Computed values

[GGA-PBE] Ni2Cu5 (C2/m, No. 12), (100) surface plane, 4.0 Å film: work function Φ = 4.58 eV
[GGA-PBE] ZrSnS2Se2, Cl-for-Se substitution (Cl_Se) in a sheet, 25% Cl (remark: doubtful: the k-mesh, or the interpolation on it, may be too coarse): work function Φ = 5.37 eV
[PBEsol+D3(BJ)+SOC] SnSTe (P3m1, No. 156), two-dimensional (2D) nanosheet, 2 layers: work function Φ = 5.59 eV
[GGA-PBEsol] NiMn (R-3m, No. 166), (10-10) surface plane, 3.5 Å film (remark: doubtful): work function Φ = 4.72 eV
[revPBE] Nb2V2CN3 (Cm), (010) surface, 4.6 Å film: work function Φ = 3.52 eV
[r²SCAN] Ta, (111) surface slab, about 10 Å thick: work function Φ = 3.84 eV
[GGA-PBE] δ′-NbN, (10-10) surface plane, 10.3 Å film: work function Φ = 3.70 eV [expt.: NbN (phase not stated): work function 3.92 eV]
[RPBE] B2 AlRu (Pm-3m), (110) surface, 4.2 Å film: work function Φ = 4.64 eV
[LDA] ordered NiS0.5Te0.5 (R3m, No. 160), two-dimensional (2D) nanosheet, 2 layers (remark: doubtful): work function Φ = 5.38 eV
[r²SCAN] In, (111) surface slab, about 8 Å thick, with Ti for the outermost In: work function Φ = 3.72 eV
[r²SCAN] CoCu2 (I4/mmm), (110) surface, 3.5 Å film: work function Φ = 4.72 eV
[r2SCAN+D4] Si3C (P3m1, No. 156), (11-20) surface plane, 5.1 Å film: work function Φ = 5.33 eV
[GGA-PBE] CrAu4 (I4/m, No. 87), (110) surface plane, 13.8 Å film: work function Φ = 4.92 eV
[r²SCAN] VNbC2 (P-6m2), (11-20) surface, 7.6 Å film: work function Φ = 3.80 eV
[GGA-PBE] Al, (0001) surface slab, about 7 Å thick, with In for the outermost Al (remark: doubtful): work function Φ = 3.90 eV
[LDA] 3R-TaS2 (R3m), sheet, 1 layer: work function Φ = 6.15 eV [expt.: TaS2 (P63/mmc): work function 5.6 eV]
[PBE+D2] rock salt ScN (Fm-3m, No. 225), (001) surface plane, 13.6 Å film: work function Φ = 3.57 eV
[GGA-PBEsol] ordered Hf0.5Zr0.5N (P-6m2, No. 187), (11-20) surface plane, 7.9 Å film: work function Φ = 3.88 eV
[HSE06] YF, sheet (remark: doubtful: this k-mesh is coarse for a metal): work function Φ = 2.94 eV
[AM05] SiC (Ama2, No. 40), (100) surface plane, 7.2 Å film: work function Φ = 4.50 eV [expt.: SiC (phase not stated): work function 4.4 eV]
[GGA-PBEsol] FeGa3 (P42/mnm), (100) surface, 9.3 Å film (remark: doubtful): work function Φ = 4.28 eV
[GGA-PBEsol] RhCo (C2/m, No. 12), (001) surface plane, 3.9 Å film: work function Φ = 4.95 eV
[GGA-PBEsol] WGeSi (Cmcm, No. 63), (010) surface plane, 16.1 Å film: work function Φ = 4.38 eV
[GGA-PBEsol] Ni (Fm-3m, No. 225), (001) surface plane, 8.7 Å film: work function Φ = 5.05 eV [expt.: work function 5.22 eV ((001) face)]